First-principles data

crystal; space group; system; functional; calculated minimum direct band gap [eV]; observed
Li2GeO3; Cmc21; -; HSE06@PBE; 5.597; optical gap 6.0 eV
germanium oxide (GeO2); I41/amd, tetragonal; -; DFT-LDA; 2.731; GeO2 (rutile, P42/mnm): band gap 4.68 eV
tantalum(III) nitride (TaN); I41md, tetragonal; +2% (001) biaxial strain; PBE0@PBE; 1.789; -
TaVMoO8; Cm, monoclinic; -1% [001] uniaxial strain; HSE06 hybrid DFT; 2.817; -
SrAl2HfO6; P4/mmm, tetragonal; -; optB88-vdW; 2.813; -
titanium(IV) oxide-II; Pbcn, orthorhombic; -; HSEsol; 4.247; TiO2 (anatase, I41/amd): smallest direct gap 3.98 eV (experiment quoted from earlier work)
YSc2In2N5; Cm; +1% biaxial strain in the (001) plane; DFT (PBEsol); 1.304; -
Sr3SiSe; P3m1, trigonal; 2 GPa; r²SCANh; 1.259; -
zinc metasilicate (ZnSiO3); Cm, monoclinic; -; DFT (PBEsol); 1.039; -
Al4P3Sb; R3m; -1% uniaxial strain along [0001]; rev-vdW-DF2; 0.597; -
Hf3Se2S4; P-1, triclinic; -; PBE+D3(BJ); 1.279; -
InGaS2; -; two-dimensional crystal; DFT (PBEsol); 2.202; -
CaHfO2S; P4/mmm, tetragonal; 3 GPa; DFT (PBEsol); 2.641; -
Cd2SSe; P-4m2; +3% biaxial strain in the (110) plane; DFT-LDA; 0.382; -
β-NaS; P63/mmc; -; DFT (PBEsol); 1.219; -
In5P3As2; R3m, rhombohedral; -; r²SCAN0+D4; 1.492; In5P3As2 (alloy, F-43m): band gap 0.93 eV (film, 4 K, photoluminescence)
Ga4TeSeS2; P3m1, trigonal; -; GW (G0W0@PBE); 1.333; -
MgZn2O3; Cmc21, orthorhombic; -; DFT-LDA; 1.668; MgZn2O3 (alloy, P63mc): band gap 3.99 eV (film, optical transmission)
boron nitride (BN); P-6m2, hexagonal; +1% (0001) biaxial strain; HSE06 hybrid DFT; 5.738; BN (hexagonal (layered), P63/mmc): smallest direct gap 6.42 eV (film, 300 K, photocurrent excitation spectroscopy)
Al2SeS; Pmn21, orthorhombic; +0.8% [100] uniaxial strain; HSE06@PBE; 2.454; -
CsRbBa2Cl6; P4/mmm; on the lattice of CsRbPb2Cl6; PBE0@PBE; 6.523; -
Ta3VO10; Pm, monoclinic; (001)-plane biaxial strain: +3.6%, cell clamped out of plane; AM05; 1.448; -
CaSc2ZrO6; P21/c, monoclinic; -; HSE06 hybrid DFT; 4.914; -
magnesium metagermanate (MgGeO3); C2/m, monoclinic; in the unit cell of MgSiO3; DFT (PBE); 3.169; unstrained MgGeO3 (Pbca): optical gap 5.68 eV (polycrystal, 295 K, diffuse reflectance)